{"formula": "HfTi2CN2", "sg": "I4mm", "xc": "LDA", "remark": "doubtful: it includes the strain energy of another functional's geometry", "formation energy [eV per atom]": -1.8}
{"formula": "Li2SrTaNbO7", "sg": "P4/nmm", "xc": "GGA-PBEsol", "electron effective mass [electron masses]": 0.42}
{"formula": "HfSiC2", "sg": "Cm", "xc": "GGA-PBEsol", "volume [Å³ per atom]": 13}
{"formula": "Sb", "sg": "P6_3/mmc", "xc": "r²SCAN", "remark": "doubtful", "volume [Å³ per atom]": 27, "measured": "volume 25.11 Å³/atom (diffraction)"}
{"formula": "HfZr3O8", "sg": "Pmm2", "case": "applied [100]–[010] shear of +2.25%", "xc": "GGA-PBE", "theoretical band gap [eV]": 4.1}
{"formula": "TaO4", "sg": "P4/mcc", "xc": "GGA-PBEsol", "formation energy [eV per atom]": -1.2}
{"formula": "GaAlN2", "sg": "P3m1", "case": "-1% [1-100] uniaxial strain", "xc": "GLLB-SC", "hole mass (harmonic mean over directions) [m_e]": 0.687}
{"formula": "SrBaTi2O6", "sg": "P4/mmm", "xc": "GW (G₀W₀@PBE)", "theoretical band gap [eV]": 2.9, "measured": "Ba0.5Sr0.5TiO3 (alloy, Pm-3m): optical gap 3.05 eV (film, spin-coated at 5500 rpm on Si(100), annealed 850 C, reflectance Tauc plot)"}
{"formula": "GeSi5", "sg": "Imm2", "xc": "LDA", "lowest optical phonon at the zone centre (negative if imaginary) [cm⁻¹]": 118.8}
{"formula": "Sn2GeSi5", "sg": "Pm", "xc": "SevenNet-l3i5 (machine-learned potential)", "bulk modulus [GPa]": 71}
{"formula": "Mn2AlB", "sg": "Pmn21", "xc": "GGA-PBEsol", "volume [Å³ per atom]": 11}
{"formula": "Hf4TaC5", "sg": "I4/mmm", "xc": "LDA", "volume [Å³ per atom]": 12}
{"formula": "GeSb2S4", "case": "2D form", "xc": "r2SCAN+rVV10", "theoretical smallest direct gap [eV]": 0.538}
{"formula": "In2PAs", "sg": "R3m", "xc": "SevenNet-0 (machine-learned potential)", "formation energy [eV per atom]": -0.2}
{"formula": "Ga3N2Sb", "sg": "P3m1", "xc": "PET-MAD-S 1.6 (machine-learned potential)", "volume [Å³ per atom]": 16}
{"formula": "ZrTiNbN3", "sg": "Imm2", "xc": "RPBE", "theoretical band gap [eV]": 0.0}
{"formula": "Cr2Fe2C", "sg": "P4/mmm", "case": "+2% [001] uniaxial strain", "xc": "MACE-MPA-0 (machine-learned potential)", "energy relative to the unstrained cell [meV/atom]": 4.663, "uniaxial stress, positive in tension [GPa]": 6.880}
{"formula": "Hf3Zr2O10", "sg": "I4/mmm", "xc": "MACE-MPA-0 (machine-learned potential)", "formation energy [eV per atom]": -3.6}
{"formula": "Heusler AuCuZn2", "sg": "Fm-3m", "xc": "MACE-MPA-0 (machine-learned potential)", "elastic constant C11 [GPa]": 111.7, "elastic constant C12 [GPa]": 116.0, "elastic constant C44 [GPa]": 50.88}
{"formula": "SrZrN2", "sg": "R-3m", "xc": "GGA-PBE", "volume [Å³ per atom]": 15}
{"formula": "In3Ag5O4", "sg": "C2/m", "case": "lattice parameters set to In3Na5O4 values", "xc": "GGA-PBE", "mean distance to the nearest neighbour [Å]": 2.275, "mean distance from the Ag site to its first shell of neighbours [Å]": 2.296}
{"formula": "L12 PdAu3", "sg": "Pm-3m", "case": "-1.5% [001] uniaxial strain", "xc": "PET-OMat-S (machine-learned potential)", "remark": "without LO-TO splitting", "highest zone-center phonon [cm⁻¹]": 160}
{"formula": "Zn2SeTe", "sg": "P3m1", "xc": "GGA-PBEsol", "remark": "without LO-TO splitting", "highest zone-center phonon [cm⁻¹]": 212}
{"formula": "Na4SSe", "sg": "Amm2", "xc": "r2SCAN+D3(BJ)", "formation energy [eV per atom]": -1.2}